Q: What does HSE12s give for AsGaIn3N2Sb (space group Cm, #8)?
A: The density of states within about 0.4 eV of the Fermi energy is 0.067 states/eV per atom and the ΔH_mix relative to In3GaN2As2 (Cm) and In3GaN2Sb2 (Cm) is -3.753 meV atom⁻¹.

As measured, ScVO4 (I41/amd) has an optical gap of 3.49 eV (77 K, lowest band of the luminescence excitation spectrum).
Task: estimate the GW (G₀W₀@HSE06) result for scandium vanadate (ScVO4) (space group C2/m, #12).
Answer: calculated bandgap energy 4.57 eV